Compound  Space group  Case  Theory  Average volume per atom [Å3/atom]  experiment
MgPd6Au  P4/mmm  +1.5% biaxial strain in the (110) plane  PBEsol  15.2  -
CaZrPd4Bi2  R-3m  -  PET-OMat-S (machine-learned potential)  20.9  -
trigonal MoSiC2  P3m1, trigonal  under biaxial strain of +1.5% in the (0001) plane  r2SCAN  11.8  -
gamma-Ca2SiO4  Pnma, orthorhombic  under biaxial strain of -1.2% in the (010) plane  PBEsol  13.5  unstrained Ca2SiO4 (Pnma): volume = 13.72 Å³/atom (diffraction)